Computed values

formula	symmetry	system	theory	calculated band gap [eV]	lab value
CdO2Zn	P4/mmm, #123	+3.6% [001] uniaxial strain	vdW-DF2	0.00	-
InN8Sc7	P4/mmm, #123	-	GGA-PBEsol	0.00	-
BeZn3SeTe3	Pmm2	-	HSE	2.20	-
CaLuRh2	Cmmm, #65	-	r2SCAN+D3(BJ)-ATM	0.00	-
Cu2Ga3La	P6/mmm, #191	+1.6% (10-10) biaxial strain	AM05	0.00	-
In4Pb	C2/m, #12	-	HSE	0.00	-
S2Ta3	I4/mmm, #139	-	DFT-LDA	0.00	-
TiNbVW	F-43m	at 4.5 GPa	HSE	0.00	-
boron nitride (BN)	P-6m2, #187	4.5 GPa	HSE12	6.02	BN (P-6m2) at ambient pressure: optical gap = 6.04 eV (deep-UV cryogenic micro-photoluminescence of the exciton)
CNTiW	Pmn21, #31	-	r²SCAN	0.00	-
AsPRh2Zr2	P-4m2, #115	-	evGW0@r2SCAN	1.86	-
Rb2PdF2Br2	Pmm2	-	HSE	2.60	-
AuBSe2	I-42d, #122	-	HSE	1.58	-
Ba3Mg2As4	C2/m	-	r²SCAN	0.00	-
LaSc4	I4/mmm, #139	+1.2% [001] uniaxial strain	GGA-PBEsol	0.00	-
Ag2RuZr	I4/mmm, #139	-	DFT-LDA	0.00	-